{"formula": "monoclinic Pb3Se2Te", "sg": "P2_1/m", "xc": "HSE06", "theoretical smallest direct gap [eV]": 0.955}
{"formula": "trigonal ordered Ga0.5Al0.5N", "sg": "P3m1", "xc": "r²SCAN", "theoretical smallest direct gap [eV]": 3.378}
{"formula": "trigonal Ga3BN3P", "sg": "P3m1", "xc": "HSE06", "theoretical smallest direct gap [eV]": 1.358}
{"formula": "rhombohedral Cd3Zn2Se2Te3", "sg": "R3m", "case": "+0.75% (0001) biaxial strain", "xc": "PBEsol", "theoretical smallest direct gap [eV]": 0.347}
{"formula": "tetragonal LiNaO", "sg": "P4/nmm", "xc": "TPSS", "theoretical smallest direct gap [eV]": 2.175}
{"formula": "tetragonal Cs2Na2Mg4As3P", "sg": "I4mm", "case": "4 GPa", "xc": "HSE06", "theoretical smallest direct gap [eV]": 1.817}
{"formula": "rhombohedral PbGeSeTe", "sg": "R3m", "xc": "PBEsol+SOC", "theoretical smallest direct gap [eV]": 0.192}
{"formula": "MgCdSi2As4", "sg": "I-4", "case": "-2.4% uniaxial strain along [110]", "xc": "PBE0-1/3", "theoretical smallest direct gap [eV]": 3.055}
{"formula": "InAlPAs", "sg": "P3m1", "case": "+4.5% shear strain between [1-100] and [0001]", "xc": "HSE06", "theoretical smallest direct gap [eV]": 1.668}
{"formula": "tetragonal Ba3ZnN2O", "sg": "P4/mmm", "xc": "vdW-DF3-opt1", "theoretical smallest direct gap [eV]": 0.349}
{"formula": "trigonal Tl2ZrF6", "sg": "P-3m1", "xc": "vdW-DF2", "theoretical smallest direct gap [eV]": 5.214}
{"formula": "tetragonal MgSe", "sg": "P4/nmm", "xc": "HLE17", "theoretical smallest direct gap [eV]": 3.004, "lab value": "MgSe (zincblende, F-43m): band gap = 4.0 eV"}
{"formula": "tetragonal Na2PbOTe", "sg": "P4/mmm", "xc": "GW (G0W0@r2SCAN)", "theoretical smallest direct gap [eV]": 0.391, "median energy of the optical transitions [eV]": 2.606}
{"formula": "tetragonal Tl2CdZnF6", "sg": "P4/mmm", "xc": "HSE06", "theoretical smallest direct gap [eV]": 5.173}
{"formula": "Cu3AgCl4", "sg": "I-42m", "case": "-0.8% biaxial strain in the (001) plane", "xc": "evGW@r2SCAN", "theoretical smallest direct gap [eV]": 2.192}
{"formula": "wurtzite CdO", "sg": "P63mc", "xc": "SCAN+rVV10", "remark": "doubtful: the gap is so narrow that the bands may be crossed or inverted", "theoretical smallest direct gap [eV]": 0.049, "lab value": "CdO (Fm-3m): smallest direct gap = 2.2 eV"}
{"formula": "orthorhombic ScIn2AlN4", "sg": "Cmmm", "xc": "RS-DDH", "theoretical smallest direct gap [eV]": 1.982}
{"formula": "trigonal Sr3S2Se", "sg": "P-3m1", "xc": "WC", "theoretical smallest direct gap [eV]": 2.642}
{"formula": "rhombohedral MgCd4Se3Te2", "sg": "R3m", "xc": "r²SCAN", "theoretical smallest direct gap [eV]": 0.814}
{"formula": "tetragonal OsGaAl", "sg": "I4mm", "xc": "HSE06", "theoretical smallest direct gap [eV]": 2.019}
{"formula": "Ba2BiSbO6", "sg": "C2/m", "xc": "PBEsol", "theoretical smallest direct gap [eV]": 2.696}
{"formula": "orthorhombic GaBiO4", "sg": "Cmmm", "xc": "HSE06", "theoretical smallest direct gap [eV]": 1.091}
{"formula": "chalcopyrite AgGaS2", "sg": "I-42d", "case": "-0.75% uniaxial strain along [001]", "xc": "HSE06", "theoretical smallest direct gap [eV]": 2.244, "energy relative to the unstrained cell [meV/atom]": 0.130, "uniaxial stress, positive in tension [GPa]": -0.257, "lab value": "unstrained AgGaS2 (I-42d): band gap = 2.65 eV"}
{"formula": "Rb6OTe2", "sg": "Fm-3m", "xc": "LDA", "theoretical smallest direct gap [eV]": 1.371}
{"formula": "rhombohedral CdInSbTe", "sg": "R3m", "xc": "SCAN+rVV10", "theoretical smallest direct gap [eV]": 0.214}
{"formula": "wurtzite BP", "xc": "CAM-B3LYP", "theoretical smallest direct gap [eV]": 6.628, "lab value": "BP (F-43m): smallest direct gap = 4.25 eV (film, photo- and electroreflectance)"}
{"formula": "rhombohedral AlB4As5", "sg": "R3m", "xc": "HSE06", "theoretical smallest direct gap [eV]": 1.625}
{"formula": "rhombohedral AgAlS2", "sg": "R-3m", "xc": "PBE0", "theoretical smallest direct gap [eV]": 3.860, "lab value": "AgAlS2 (I-42d): band gap = 3.13 eV (single crystal, room-temperature gap)"}
{"formula": "tetragonal BeCd3Te4", "sg": "I-42m", "xc": "HISS+SOC", "theoretical smallest direct gap [eV]": 2.016}
{"formula": "BNbO4", "sg": "F-43m", "xc": "HISS+SOC", "theoretical smallest direct gap [eV]": 7.167}
{"formula": "YN", "sg": "P63/mmc", "case": "+1.5% shear strain between [1-100] and [11-20]", "xc": "DD-r2SCANH", "theoretical smallest direct gap [eV]": 2.230, "lab value": "unstrained YN (Fm-3m): smallest direct gap = 1.45 eV (powder, optical absorption edge)"}
{"formula": "rhombohedral CdZn3SeTe3", "sg": "R3m", "xc": "HSE06", "theoretical smallest direct gap [eV]": 1.805}